Task: estimate the PBEsol result for zinc-blende indium(III) antimonide [No. 216].
Answer: volume 34.7 Å³/atom
Experiment gives it a volume of 34.12 Å³/atom (diffraction).